Simulation summary

compound, space group, method, result, experimental value
AmU2O6, #3, r2SCAN+U, theoretical least direct gap 0.32 eV; theoretical band gap with spin-orbit coupling 0.00 eV, -
C16H19FO, #4, HSE06, theoretical least direct gap 4.85 eV; theoretical band gap with spin-orbit coupling 4.80 eV, -
Cu2YGdO4, #164, HSE06, theoretical least direct gap 4.04 eV, -
barium pyrovanadate, #2, HSE06, theoretical least direct gap 5.18 eV; theoretical band gap with spin-orbit coupling 5.15 eV, "band gap = 3.09 eV (powder, UV-visible absorption edge)"
PdZnCs2Cl6, #139, r2SCAN+rVV10, theoretical least direct gap 1.42 eV, -
WO(P2O7), Pnma, HSE06, theoretical least direct gap 3.64 eV; theoretical band gap with spin-orbit coupling 3.62 eV; theoretical least direct gap with spin-orbit coupling 3.62 eV, -
GaCu2GdSr2O7, #46, HSE06, theoretical least direct gap 3.39 eV, -
Rb3Ag2HgF9, P-3m1, HSE06, theoretical least direct gap 0.34 eV, -